Computed values

WTa3Te8 (P-6m2, hexagonal) / SCAN (remark: doubtful: it includes the strain energy of another functional's geometry) / E_form: -0.24 eV/atom
Sr2CoGe (R3m), -2% uniaxial strain along [0001] / r²SCAN+rVV10 / volume: 29.8 A^3/atom
MgZn3O4 (Pm), -1.5% uniaxial strain along [001] / rigid-ion Morse (force field) / ΔE vs. the undeformed cell: 0.808 meV/atom / uniaxial stress (tension positive): -1.449 GPa
2H-LiTaS2, -1.5% uniaxial strain along [1-100], other dimensions held / DFT (PBEsol) / hole conductivity effective mass (directional harmonic mean): 0.624 m0 / ΔE vs. the undeformed cell: 2.633 meV/atom / uniaxial stress (tension positive): -3.385 GPa
HgGeS (Pmn21, orthorhombic) / DFT (PBEsol) (remark: doubtful) / length of lattice vector b: 7.299 Å
Au2CdGeSe2Te2 (Fmm2, orthorhombic) / SG4 (remark: doubtful: it includes the strain energy of another functional's geometry) / E_form: -0.07 eV/atom
MgSc2HfN4 (P2/m) / DFT (PBEsol) / reflectance R at λ = 589 nm: 31.57 % / refractive index n (λ = 589 nm): 3.223 / refractive index n (λ = 193 nm): 2.643 / optical constant k at λ = 193 nm: 1.772
Al2GeSe (I-42d, tetragonal), -0.8% biaxial strain in the (001) plane / DFT (r2SCAN) / volume: 23.4 A^3/atom
InSiTe3, 2D form / HSEsol / calculated Eg (direct): 1.466 eV / hole conductivity effective mass (directional harmonic mean): 0.326 m0
tetragonal zircon BiVO4 (I41/amd) / DFT (PBEsol) / E_form: -2.05 eV/atom
Pd8Tl (I4/mmm, tetragonal) / DFT (PBEsol) / calculated electronic band gap: 0.00 eV
Mn2FePd6 (Fmmm, orthorhombic), +1.5% shear strain between [100] and [010] / DFT (PBEsol) (remark: not the ground state) / calculated electronic band gap: 0.00 eV
hexagonal close-packed Ti / MEAM (force field) / volume: 17.4 A^3/atom; vs lab value: volume 17.66 Å³/atom (diffraction)
YTiTa2O8 (P2) / DFT (r2SCAN) / magnetization M: 0.08 μB/atom
Rh8Au (I4/mmm, tetragonal), -3% biaxial strain in the (001) plane / r²SCAN-L / electronic density of states near the Fermi level (within about 0.2 eV): 1.585 states/eV per atom
VNi2Si2 (I4/mmm, tetragonal) / DFT (PBEsol) / elastic stiffness constant C44: 64.53 GPa / maximum local spin moment: 0.761 μB